K2TeCl6 in Fm-3m, No. 225 / GGA-PBE / ρ 2.487 g/cc / mean NN distance 2.813 Å / lattice constant a 10.38 Å / average nearest-neighbor distance around K (CN = 12) 3.669 Å; vs experimental value: a = 10.16 Å (K2PtCl6 type (J1_1)); K2TeCl6 (phase not stated): density = 2.645 g/cm³
Si4H, two-dimensional structure, Cl substitution at the outermost H sites / r²SCAN / CBM depth below vacuum 4.8 eV
Hf2ZrTa3N6 in P3m1, No. 156, O substituting for N (site 6 of 6), 1 of 24 replaced / SevenNet-l3i5 (machine-learned potential) / ΔE_sub -0.7 eV
Li2PtSb in F-43m, No. 216 / r²SCAN / DOS within ~0.2 eV of E_F 0.291 states/eV per atom / average Fermi velocity 8.603 10⁵ m/s
Ti2CTe2 in I4/mmm, P substituting for Te, 1 in 10 / r2SCAN+rVV10 / ΔE_sub 0.4 eV
CdS, thin (110)-oriented layer, ≈15 Å thick, S → Se substitution at the outermost S sites / GGA-PBE / mean NN distance 2.545 Å / vertical height h between the lowest and highest atoms 13.22 Å / substituent–host NN distance in the slab 2.584 Å
tetragonal ZrOS in P4/nmm, No. 129, (100) facet, film thickness 9.0 Å / GGA-PBE / γ_surf 0.7 J m⁻²
Mg3SeO6 in R-3, No. 148 / GGA-PBEsol / m_e* 0.50 mₑ
Zn3BN3 in P4/mmm, No. 123 / GGA-PBE / lattice constant a 3.067 Å / cell parameter along the c axis 7.992 Å / ρ 5.498 g/cc / mean NN distance 1.761 Å / mean nearest-neighbour (NN) separation for zinc 2.079 Å
HfZrO4 in Pc / GGA-PBE / volume 12 Å^3/atom
NbMnGe4 in C2/m, No. 12 / MACE-MPA-0 (machine-learned potential) / minimum optical phonon frequency ω_min at the Γ point (imaginary modes negative) 91.25 cm⁻¹
tetragonal HfO2, (100) facet, film thickness 8.9 Å / GGA-PBE / CBM depth below vacuum 1.8 eV; vs experimental value: HfO2 (phase not stated): electron affinity = 2.5 eV
CdHg5S5Se in P3m1, No. 156, N substituting for S (site 3 of 5), 1 of 15 replaced / GGA-PBEsol (remark: doubtful) / ΔE_sub 3.4 eV
rhombohedral CrCl3 in R-3, No. 148 / rev-vdW-DF2 / volume 22 Å^3/atom; vs experimental value: CrCl3 (P3212): volume = 22.60 Å³/atom (diffraction)
BaSr2Sn3O9 in P-3m1, No. 164 / MACE-MPA-0 (machine-learned potential) / C44 83.95 GPa / highest phonon frequency at q = 0 for the cell used in the calculation 735.1 cm⁻¹ / VRH Poisson's ratio 0.255 / longitudinal acoustic velocity (polycrystalline average) 6.184 km s⁻¹ / aggregate shear-wave velocity V_S 3.546 km s⁻¹ / Debye temperature from elastic wave velocities 485.0 K
cubic BN, (110) facet, film thickness 5.1 Å / vdW-DF-cx (remark: doubtful: it includes the strain energy of another functional's geometry) / γ_surf 3.3 J m⁻²
Pt2CuIn in P4/mmm, No. 123, Sn substituting for In, Sn doping level: 25% / LDA / DOS within ~0.4 eV of E_F 0.265 states/eV per atom
SnS2, neutral Sn vacancy in a sheet, 36-atom cell / HSE06@PBE / calculated widest DOS gap near the Fermi level E_F 1.782 eV / calculated occupied-unoccupied gap 1.782 eV
ordered Sn0.2Si0.8C in R3m, No. 160 / MACE-MPA-0+D3(BJ) (machine-learned potential) / heat of formation 0.0 eV atom⁻¹
zinc-blende GaAs in F-43m, B substituting for Ga, 1 in 16 / SCAN (remark: doubtful: it includes the strain energy of another functional's geometry) / ΔE_sub 1.3 eV
SnSi2Ge3 in Pmn2_1, No. 31, (100) facet, 8.2-Å-thick slab passivated with hydrogen / HSE06@PBE / ionization energy 5.0 eV
wurtzite SiC, Ga substituting for Si, Ga doping level: 12.5% / GFN1-xTB (tight binding) / calculated widest DOS gap near the Fermi level E_F 2.692 eV / calculated occupied-unoccupied gap 0.000 eV; vs experimental value: undoped SiC (2H, P63mc): band gap = 3.2 eV
Fe2CoNi in Pmmm, (110) surface, 4.0 Å film / GGA-PBEsol (remark: doubtful) / DOS within ~0.2 eV of E_F 1.015 states/eV per atom / spin polarization near E_F -58.90 %
stishovite (SiO2), (100) facet, film thickness 10.5 Å / revPBE / CBM depth below vacuum 3.6 eV; vs experimental value: SiO2 (phase not stated): electron affinity = 0.9 eV
sulvanite-type Cu3TaS4 in P-43m, No. 215, Bi substituting for S, 1 of 16 replaced / LDA (remark: doubtful) / net magnetic moment of the simulation cell (spin only) 0.492 Bohr magnetons / max. atomic spin moment m_s 0.127 Bohr magnetons
TiSi, thin (100)-oriented layer, ≈7 Å thick, Ti → Hf substitution at the outermost Ti sites / r2SCAN+rVV10 / DOS within ~0.2 eV of E_F 0.451 states/eV per atom
CdZn4S4Te in Cm, neutral Te-on-S antisite (site 4 of 4), 30-atom cell, from the pure elements / PET-OMat-S (machine-learned potential) / formation energy 0.6 eV
AuIn4 in C2/m / GGA-PBEsol / DOS within ~0.2 eV of E_F 0.399 states/eV per atom
cubic spinel ZnGa2O4, neutral O self-interstitial, 28-atom simulation cell / HSE06@PBE / calculated widest DOS gap near the Fermi level E_F 3.048 eV / calculated occupied-unoccupied gap 3.048 eV
AlNbO4 in Pnc2 / GGA-PBEsol / minimum optical phonon frequency ω_min at the Γ point (imaginary modes negative) 144.1 cm⁻¹
ε-In2S3, (0001) facet, film thickness 5.8 Å / PET-MAD-S 1.6+D3(BJ) (machine-learned potential) / γ_surf 0.5 J m⁻²
ordered Cd0.5Zn0.5Se in P3m1, No. 156, (11-20) facet, film thickness 6.3 Å / HSE06@PBE / CBM depth below vacuum 3.8 eV